First-principles data

| crystal | space group | system | functional | result | experimental value |
|---|---|---|---|---|---|
| orthorhombic TaAu2 | Immm | - | r²SCAN | magnetic moment 0.0 μB per atom | - |
| tetragonal RhAl5 | I4/mcm | - | r²SCAN | cell volume per atom 16 A^3/atom | - |
| hexagonal Ti2SiP | P63/mmc | - | r²SCAN | magnetic moment 0.0 μB per atom | - |
| orthorhombic Rb2LiPO4 | Cmc21 | - | crystal optics for second-harmonic generation (r2SCAN's bands, shifted to HSE06's gap) | double refraction for 1064 nm light 0.003 | - |
| IrPt2B3 | P-3m1 | - | r²SCAN | computed band gap Eg 0.0 eV | - |
| trigonal copper monochloride | P3121 | temperature: 600, doping: 21 | a constant relaxation time in r2SCAN with spin-orbit coupling | Seebeck coefficient at 600 K and a hole concentration of 10²¹ cm⁻³ in the constant relaxation time approximation 228 uV/K | - |
| cubic CaGdFeH6 | F-43m | - | r²SCAN | cell volume per atom 9 A^3/atom | - |
| monoclinic CaBeB2O5 | C2 | - | r2SCAN+rVV10 | cell volume per atom 10 A^3/atom | CaBeB2O5 (P21/c): volume 9.16 Å³/atom (diffraction) |